Calculated properties

We ran DD-r²SCANH on hexagonal SrHOCl in P6_3mc, No. 186 and found that its calculated energy gap is 8.65 eV.

We ran HSE on trigonal AlLi2F6 in P-3m1, No. 164 and found that its calculated energy gap is 0.00 eV.

When monoclinic SnCdCu2Te3S in Cm, No. 8 is calculated with HSE, the calculated energy gap is 0.70 eV.

When orthorhombic ordered W0.5Mo0.5Ru in Pmmm, No. 47 is calculated with optPBE-vdW, the calculated energy gap is 0.00 eV.

We ran HSE on orthorhombic CuYBaSe3 in Cmcm, No. 63 and found that its calculated energy gap is 1.81 eV.

When SrCaMo2O8 in I-4 is calculated with HSE, the calculated energy gap is 5.04 eV.

We ran DFT-LDA on tetragonal Al8Si in I4/mmm, No. 139 and found that its calculated energy gap is 0.00 eV.

We ran HSE on tetragonal B3As2Sb in I-4m2, No. 119 (at p = 5 GPa) and found that its calculated energy gap is 1.45 eV.

We ran MS-B86bl on ScLu3Zr2 in P-62m and found that its calculated energy gap is 0.00 eV.

When tetragonal CuIrAg4 in I422, No. 97 (keeping the Mg4IrCu lattice) is calculated with HSE12s, the calculated energy gap is 0.00 eV.

We ran r²SCAN on orthorhombic ordered Ga0.2In0.8N in Imm2, No. 44 (remark: doubtful: the gap is so narrow that the bands may be crossed or inverted) and found that its calculated energy gap is 0.12 eV. In the lab, Ga0.2In0.8N (alloy, P63mc) shows a band gap of 0.98 eV (film, 10 K, photoluminescence).

When tetragonal Pt2Ta5Ti in P-4m2, No. 115 is calculated with GGA-PBEsol, the calculated energy gap is 0.00 eV.

We ran DD-RSH-CAM on monoclinic LiHBrI in Pm, No. 6 and found that its calculated energy gap is 5.88 eV.

We ran HSE on Ba2MgCdPt4In2 in C222 and found that its calculated energy gap is 0.00 eV.

We ran r²SCAN on Ga4Al3N3Sb4 in R3m and found that its calculated energy gap is 0.00 eV.

When rhombohedral WRb3O3F3 in R3, No. 146 (+3% shear, axes [1-100] and [11-20]) is calculated with HSE, the calculated energy gap is 6.16 eV.

When orthorhombic Zn3AuLa2 in Pmm2, No. 25 is calculated with HSE, the calculated energy gap is 0.00 eV.

When TeBr3 in Cm (at 0.5 GPa) is calculated with optB88-vdW, the calculated energy gap is 1.62 eV.

We ran HSE on Ti2PdSi2 in Immm and found that its calculated energy gap is 0.00 eV.

When triclinic ordered Si0.5Ge1.5N2O in P1, No. 1 is calculated with HSE, the calculated energy gap is 4.95 eV.

We ran B3PW91 on rhombohedral Al2MgGeO6 in R3, No. 146 and found that its calculated energy gap is 6.70 eV.

We ran rSCAN on tetragonal AlAuMo in I4mm, No. 107 (keeping the NbAuAl lattice) and found that its calculated energy gap is 0.00 eV.

When wurtzite AlAs in P63mc is calculated with HSE, the calculated energy gap is 2.41 eV. Measurements on AlAs (F-43m) find a band gap of 2.16 eV (298 K).

When zinc-blende BeS in F-43m, No. 216 (-1% equibiaxial strain in (110)) is calculated with sX-LDA, the calculated energy gap is 3.44 eV. As measured, unstrained BeS (F-43m) has a band gap of 5.5 eV.

We ran LAK on cubic TaTlRa2O6 in Fm-3m, No. 225 and found that its calculated energy gap is 2.46 eV.

When monoclinic AuKRbAs in P2_1/m, No. 11 is calculated with r²SCAN+D3(BJ), the calculated energy gap is 1.22 eV.

We ran DD-RSH-CAM on tetragonal ordered CdS0.6Se0.4 in I-4m2, No. 119 and found that its calculated energy gap is 2.17 eV.

When VAu5 in P2/m (+0.75% biaxial strain in the (001) plane) is calculated with vdW-DF2, the calculated energy gap is 0.00 eV.

We ran MS0 on KIn3F4 in Pm and found that its calculated energy gap is 1.33 eV.

When LaAsO4 in I41/amd is calculated with HSE, the calculated energy gap is 6.10 eV.

We ran mBEEF on ScTaIr2 in Cmmm and found that its calculated energy gap is 0.00 eV.

When trigonal AlGa3NAs3 in P3m1, No. 156 is calculated with GGA-PBEsol, the calculated energy gap is 0.00 eV.